Computed values

Calculations on alpha-sodium hydroxide with HSEsol yield a calculated direct band gap of 4.408 eV.

Calculations on Sc3Al2N5 [C2/m, monoclinic] (-1.5% biaxial strain in the (100) plane) with DFT (PBEsol) yield a calculated direct band gap of 1.286 eV.

With HSE06@PBE, we obtain for HfSSe [P3m1] (-1.5% uniaxial strain along [0001]) a calculated direct band gap of 2.538 eV.

Calculations on NaCuSe [P4/nmm] with hybrid DFT (HSE06) yield a calculated direct band gap of 1.263 eV.

With PBE0, we obtain for rock-salt calcium sulfide [Fm-3m, cubic] (-0.75% biaxial strain in the (001) plane) a calculated direct band gap of 5.024 eV. Experiment gives unstrained CaS (Fm-3m) a smallest direct gap of 5.34 eV.

With GW (G0W0@PBEsol), we obtain for CsCl-type sodium chloride a calculated direct band gap of 7.146 eV. Measurements on NaCl (Fm-3m) find a band gap of 9.0 eV.

Calculations on elpasolite-type Rb2NaAlF6 with PBE+D3(BJ) yield a calculated direct band gap of 7.283 eV.

With HSE06+D3(BJ), we obtain for InGaPAs [P3m1, trigonal] a calculated direct band gap of 0.948 eV.

Calculations on Mo2S3Se [P21/m, monoclinic] (+2.4% biaxial strain in the (001) plane) with DFT-LDA yield a calculated direct band gap of 1.057 eV.

With DFT (PBE), we obtain for CsAuBr2Cl [Cm, monoclinic] (at 1 GPa) a calculated direct band gap of 0.468 eV.

With DFT (r2SCAN), we obtain for a freestanding sheet of GeBiSbS4 a calculated direct band gap of 0.562 eV.

With DFT-LDA, we obtain for rutile titanium dioxide [P42/mnm, tetragonal] (-0.75% biaxial strain in the (001) plane) a calculated direct band gap of 1.744 eV. As measured, unstrained TiO2 (rutile, P42/mnm) has a smallest direct gap of 3.2 eV.

With DFT (PBE), we obtain for Sr2TiGeO6 [Fm-3m, cubic] (at 5 GPa) a calculated direct band gap of 2.932 eV.

Calculations on wurtzite copper(I) chloride [P63mc, hexagonal] with revPBE yield a calculated direct band gap of 0.566 eV. Experiment gives CuCl (F-43m) a band gap of 3.5 eV (direct, approximate).

Calculations on ZrGeSi4N8 [F-43m, cubic] with B3LYP yield a calculated direct band gap of 5.007 eV.

With PBEsol+D3(BJ), we obtain for zinc selenide a calculated direct band gap of 1.485 eV. As measured, it has a band gap of 2.7 eV (zincblende, 298 K).

Calculations on KLaSn2O6 [P4/mmm, tetragonal] (at 10 GPa) with PBE0@PBE yield a calculated direct band gap of 5.218 eV.

With r2SCAN+rVV10, we obtain for Sc3InGa2N6 [Cm] (+1.5% biaxial strain in the (001) plane) a calculated direct band gap of 1.777 eV.

Calculations on Cd3Hf2SnO9 [P3m1, trigonal] with DFT (r2SCAN) yield a calculated direct band gap of 0.924 eV.

Calculations on InGaN2 [P3m1, trigonal] (+2% biaxial strain in the (0001) plane) with HSE06@PBE yield a calculated direct band gap of 1.084 eV. Experimentally, In0.5Ga0.5N (alloy, wurtzite, P63mc) has a band gap of 1.75 eV (film, 295 K, optical absorption).

Calculations on Al2PAs [R3m] (+3% uniaxial strain along [0001]) with HSE06@PBE yield a calculated direct band gap of 2.900 eV.

Calculations on zinc-blende cadmium sulfide with PBEsol0 yield a calculated direct band gap of 2.680 eV. Experiment gives it a band gap of 2.4 eV (zincblende, 300 K, direct).

Calculations on Sr3HfSn2O9 [P4/mmm, tetragonal] with DFT-LDA yield a calculated direct band gap of 2.245 eV.

With DFT (r2SCAN), we obtain for SnSi9 [R3m, rhombohedral] (remark: doubtful: the gap is so narrow that the bands may be crossed or inverted) a calculated direct band gap of 0.621 eV.